HSE06 hybrid DFT gives Sr2CuAgAl4Si2 (space group C2) a K$_0$ of 69 GPa.
r2SCAN+D3(BJ) predicts that orthorhombic H$_5$NCl$_2$ (space group Imm2, no. 44) (at a pressure of 4 GPa) (remark: without LO-TO splitting) has a highest-frequency Γ mode without LO–TO splitting of 3285 cm-1.
r2SCAN meta-GGA gives monoclinic hafnium oxide (space group P2$_1$/c, no. 14) (-1.2% [100] uniaxial strain) a maximum first-shell O–neighbour separation r$_{max}$ of 2.235 Å and a mean transverse normal strain of 0.289 %.
HSE06 hybrid DFT predicts that cubic InRh (space group P2$_1$3, no. 198) has an average volume per atom of 17 Å3/atom. In experiments on InRh (Pm-3m), the volume is 16.32 Å³/atom (diffraction).
r2SCAN meta-GGA predicts that CsLiPdH2 (space group I4mm) has a ΔE$_f$ of -0.2 eV/atom.
DFT (PBEsol) predicts that hexagonal silver trifluoride (space group P6$_3$22, no. 182) has a minimum optical phonon frequency ω$_{min}$ at the Γ point (imaginary modes negative) of 109.6 cm-1.
r2SCAN+D3(BJ) gives 1T-platinum ditelluride an average volume per atom of 25 Å3/atom. Experimentally, it has a volume of 24.43 Å³/atom (diffraction).
HSEsol+SOC predicts that tetragonal AlV$_2$ (space group I4/mmm, no. 139) has an average volume per atom of 14 Å3/atom.
r2SCAN-L gives monoclinic ordered In$_{0.75}$Ga$_{0.25}$P$_{0.5}$Sb$_{0.5}$ (space group C2/m, no. 12) a calculated energy band gap of 0.0 eV.
optB88-vdW predicts that tetragonal BiSO (space group I4/mmm, no. 139) has a ΔE$_f$ of -1.0 eV/atom.
DFT (PBEsol) predicts that tetragonal W$_3$Nb$_2$Al (space group P4/mmm, no. 123) has a stiffness matrix element C33 of 417.9 GPa, a stiffness matrix element C44 of 76.94 GPa, a ν$_H$ of 0.331, a longitudinal sound speed in the polycrystalline material of 5.163 km/s, an aggregate shear-wave velocity V$_S$ of 2.595 km/s and a Θ$_D$ (elastic) of 343.1 K.
HLE17 predicts that H2AsPZrO6 (space group P3m1) (remark: doubtful) has an orientationally averaged effective hole mass (harmonic average) of 2.427 m_0.
PET-MAD-S 1.6 (machine-learned potential) predicts that hexagonal Mo$_3$Ti$_3$Ge$_2$Si (space group P-62m, no. 189) (-2% [0001] uniaxial strain) (remark: without LO-TO splitting) has a highest-frequency Γ mode without LO–TO splitting of 436 cm-1.
rigid-ion Morse (force field) gives orthorhombic calcium metagermanate perovskite ((100) in-plane biaxial strain of -0.75%) an E(ε) − E(0) of 1.670 meV/atom and an average in-plane stress (tensile positive) of -3.396 GPa.
r2SCAN meta-GGA predicts that KSeBiS (space group Cm) has a calculated energy band gap of 1.4 eV.
SevenNet-l3i5+D3(BJ) (machine-learned potential) predicts that tetragonal GaLaO$_2$S (space group P4mm, no. 99) has a minimum optical phonon frequency ω$_{min}$ at the Γ point (imaginary modes negative) of 118.8 cm-1.
rVV10 gives tetragonal BiTl$_4$Sb$_3$ (space group I4/mmm, no. 139) (constrained to the In$_4$BiSb$_3$ lattice) a calculated energy band gap of 0.0 eV.
PET-OMat-S (machine-learned potential) gives rhombohedral ordered CdS$_{0.4}$Se$_{0.6}$ (space group R3m, no. 160) ((0001) in-plane biaxial strain of +1%) an average volume per atom of 29 Å3/atom.
HSE06 hybrid DFT gives orthorhombic NiIrW$_2$ (space group Pmm2, no. 25) (-1.5% [100] uniaxial strain) a minimum optical phonon frequency ω$_{min}$ at the Γ point (imaginary modes negative) of 85.31 cm-1.
DFT (PBEsol) predicts that tetragonal Al$_4$FeMn$_3$ (space group P4/mmm, no. 123) has a highest spin magnetic moment among all atomic sites of 2.037 Bohr magnetons.
PET-OMat-S (machine-learned potential) gives tetragonal ordered Hg$_{0.5}$Zn$_{0.5}$SnSb$_2$ (space group I-4, no. 82) (strained +4.5% in shear between [110] and [001]) (remark: without LO-TO splitting) a highest-frequency Γ mode without LO–TO splitting of 175 cm-1.
r2SCAN+D3(BJ)-ATM predicts that Cu2CdSiSe4 (space group I-42m) has a ΔE$_f$ of -0.5 eV/atom.
HSE06 hybrid DFT predicts that tetragonal NbSiAs (space group P4/nmm, no. 129) ((110) in-plane biaxial strain of -3%) has a D(E) averaged from about 0.2 eV below to about 0.2 eV above E$_F$ of 0.163 states/eV per atom, an E(ε) − E(0) of 42.40 meV/atom and an average in-plane stress (tensile positive) of -15.17 GPa.
TPSS gives trigonal Al$_2$VTi$_3$C$_2$ (space group P3m1, no. 156) (remark: doubtful: the average over energy may be far from the value at the Fermi level itself, and can even change the other way) a D(E) averaged from about 0.2 eV below to about 0.2 eV above E$_F$ of 0.429 states/eV per atom.
r2SCAN+SOC predicts that CsPbCl3 (space group Cmcm) has an average volume per atom of 34 Å3/atom. Experimentally, CsPbCl3 (Pm-3m) has a volume of 35.22 Å³/atom (diffraction).
N12 gives tetragonal WTi$_2$Mg (space group P4/mmm, no. 123) an average volume per atom of 17 Å3/atom.
DFT (PBEsol) predicts that tetragonal Al$_2$ZnAuLa (space group I-4m2, no. 119) has a K$_0$ of 90 GPa.
optB88-vdW gives orthorhombic Pt$_2$Nb (space group Immm, no. 71) ((001) in-plane biaxial strain of +1.6%) an average volume per atom of 16 Å3/atom. When unstrained Pt2Nb (Immm) is measured, the volume is 15.60 Å³/atom (diffraction).
MACE-MPA-0 (machine-learned potential) gives GaScAl2N4 (space group Cm) a ΔE$_f$ of -1.1 eV/atom.
r2SCAN+D4 gives trigonal AsSeCl (space group P3m1, no. 156) ((0001) in-plane biaxial strain of -1.5%) a calculated energy band gap of 1.4 eV.
HSE06 hybrid DFT predicts that V4Au3 (space group P6/mmm) has a D(E) averaged from about 0.4 eV below to about 0.4 eV above E$_F$ of 0.905 states/eV per atom and a highest zone-center phonon frequency of the computed cell of 395.7 cm-1.
HSE06 hybrid DFT predicts that monoclinic ordered In$_{0.25}$Al$_{0.75}$As (space group Cm, no. 8) has a calculated energy band gap of 2.0 eV.